Computed values

GGA-PBEsol gives Al at the Si position (site 8 of 8) in monoclinic Hf3TaTi4Si8 (Pm, #6) (12.5% Al) a density of states within about 0.4 eV of the Fermi level of 0.393 states/eV per atom.
r²SCAN+rVV10 predicts that a (11-20)-oriented trigonal ordered Ga0.5Al0.5N surface (P3m1, #156) (4.8 Å film) has an ionization potential of 5.69 eV.
HSE predicts that the (010) surface of Ag2ZnSnO4 (C2/m) (8.0 Å film) (remark: doubtful: the step to a band edge, which was taken from another method's bands, may not hold here) has a computed band gap of 0.98 eV.
MACE-MPA-0 (machine-learned potential) predicts that the (010) surface of Ga2AlAs3 (Imm2) (6.1 Å film) has a surface energy of 0.55 J/m2.
r²SCAN gives orthorhombic NiFe (Pmmn, #59) a magnetic moment of 1.71 μB/atom. As measured, NiFe (alloy, Fm-3m) has a saturation moment per atom of 1.64 μB (magnetic induction).
MACE-MPA-0 (machine-learned potential) predicts that Te at the Sb position in rhombohedral Al4P2AsSb (R3m, #160) (1 in 4) has a substitution energy of -0.43 eV.
GGA-PBEsol predicts that cubic ordered SrTe0.75S0.25 (Pm-3m, #221) has a mean electronic relative permittivity of 5.910, a long-wavelength refractive index (mean over directions) of 2.431 and a birefringence (extraordinary less ordinary index) of 0.000.
MACE-MPA-0 (machine-learned potential) predicts that a (11-20)-oriented EuGe2-type calcium disilicide surface (7.8 Å film) has a surface energy of 0.78 J/m2.
r²SCAN predicts that tetragonal Sr2TiSnO6 (P4/mbm, #127) has a volume of 12.6 Å³/atom.
r²SCAN predicts that diamond-cubic germanium has a volume of 22.9 Å³/atom. As measured, it has a volume of 22.63 Å³/atom (298 K, diffraction).
GGA-PBE predicts that a (0 0 1)-oriented monoclinic W2Mo5 surface (C2/m, #12) (10.3 Å film) (remark: doubtful: it includes the strain energy of another functional's geometry) has a surface energy of 3.35 J/m2.
GGA-PBEsol predicts that substitutional Au in cubic rhodium metal (Fm-3m, #225) (1 in 27) has a lattice constant a of 3.791 Å, a mean distance from the doped site to its 12 nearest neighbours of 2.718 Å and a change in volume per atom of 0.932 %.
PET-OMat-S (machine-learned potential) predicts that a neutral Al-on-Y antisite in tetragonal InYAl2N4 (P-42m, #111) (32-atom cell, from the pure elements) has a formation energy of -0.19 eV.
SCAN predicts that an ultrathin sheet of BiSbTeSe2 (remark: doubtful: it includes the strain energy of another functional's geometry) has an energy of mixing from BiSbTe3 and BiSbSe3 as such sheets of 17.17 meV/atom.
optB88-vdW predicts that the (11-20) surface of AuNiSb2 (P-3m1) (4.2 Å film) (remark: doubtful: it includes the strain energy of another functional's geometry) has a surface energy of 0.77 J/m2.
r²SCAN gives cubic NiAsSe (P213, #198) (remark: doubtful: it includes the strain energy of another functional's geometry) a formation energy of -0.32 eV/atom.